Simulation summary

crystal & symmetry & theory & result & measured \\
\hline
ZrGeTe & P4/nmm & r2SCAN+rVV10 & net magnetization 0.0 μ_B/atom & - \\
LuSeI & Pmmn & DFT (r2SCAN) & calculated density 5.91 g/cm³; energy relative to competing phases -12 meV per atom; cohesive energy of the solid 4.57 eV per atom & - \\
GdRu$_{2}$AlC & Cmcm & DFT (r2SCAN) & calculated density 8.37 g/cm³; cohesive energy of the solid 6.02 eV per atom; electronic density of states at the Fermi level N(E$_{F}$) 0.80 per eV per atom & - \\
CaFe$_{3}$O$_{6}$ & R$\bar{3}$ & r2SCAN+U & net magnetization 0.1 μ_B/atom & - \\
ferroelectric KDP (KH$_{2}$PO$_{4}$) & - & DD-r2SCANH & DD-r²SCANH direct–fundamental gap difference E$_{g}$,dir − E$_{g}$ 0.03 eV & - \\
UAsSe & P4/nmm & DFT (r2SCAN) & calculated density 9.37 g/cm³; energy relative to competing phases -79 meV per atom; cohesive energy of the solid 4.96 eV per atom; electronic density of states at the Fermi level N(E$_{F}$) 0.54 per eV per atom & density = 9.831 g/cm³ (PbFCl type, X-ray diffraction) \\
NaBC & P63/mmc & DFT (r2SCAN) & calculated density 2.68 g/cm³; energy relative to competing phases 25 meV per atom; cohesive energy of the solid 5.08 eV per atom & - \\
HgCd4Se5 & P3m1 & r2SCAN+rVV10 & net magnetization 0.0 μ_B/atom & - \\
monoclinic CuF$_{2}$ & P2$_{1}$/c & r2SCAN+D4 & calculated density 4.94 g/cm³; energy relative to competing phases -210 meV per atom & density = 4.85 g/cm³ \\
CeNi$_{5}$P$_{3}$ & Cmcm & DFT (r2SCAN) & largest local moment 0.83 Bohr magnetons; modulus of the electron spin polarization P(E$_{F}$) 0.0 % & - \\
B19 MgCd & - & r2SCANh & ΔH$_{f}$ -0.1 eV per atom & formation enthalpy = -16.7 kJ/mol for MgCd (298 K) \\
RbYMnF6 & F-43m & r2SCAN+U & ΔH$_{f}$ -3.6 eV per atom & - \\
RhB & Fm$\bar{3}$m & DFT (r2SCAN) & ΔH$_{f}$ 0.0 eV per atom & - \\
(H$_{3}$O)F & Pnma & r2SCAN+rVV10 & calculated density 1.74 g/cm³; energy relative to competing phases -18 meV per atom; cohesive energy of the solid 3.51 eV per atom & - \\
HfNbNi6 & P-6m2 & DFT (r2SCAN) & calculated density 10.52 g/cm³; energy relative to competing phases 16 meV per atom; cohesive energy of the solid 5.46 eV per atom; electronic density of states at the Fermi level N(E$_{F}$) 0.52 per eV per atom & - \\
NiHfS$_{2}$ & Pnma & hybrid DFT (HSE06) & calculated band gap 0.7 eV & - \\
LaOsC$_{2}$ & Cc & DFT (r2SCAN) & volume 15 Å^3/atom & - \\
K$_{5}$Ag$_{3}$O$_{4}$ & Fmm2 & hybrid DFT (HSE06) & calculated band gap 2.9 eV & - \\
HgIBr & Pmmn & hybrid DFT (HSE06) & calculated band gap 2.0 eV & HgIBr (alloy, Cmc21): band gap = 2.7 eV (approximate absorption edge from UV-vis diffuse reflectance) \\
Cs$_{2}$KYF$_{6}$ & Fm$\bar{3}$m & r2SCAN+rVV10 & net magnetization 0.0 μ_B/atom & - \\
Cd$_{2}$P$_{2}$O$_{7}$ & P$\bar{3}$1m & hybrid DFT (HSE06) & calculated direct gap E$_{g}$^dir 5.04 eV & - \\
Tl$_{3}$Au$_{4}$Te$_{3}$ & P$\bar{1}$ & DFT (PBEsol) & ΔH$_{f}$ -0.1 eV per atom & - \\
Cs$_{6}$Pd$_{2}$Pt & P$\bar{3}$m1 & DFT (PBE) & ΔH$_{f}$ 0.0 eV per atom & - \\
VAsO4 & Cmcm & r2SCAN+U & ΔH$_{f}$ -1.9 eV per atom & - \\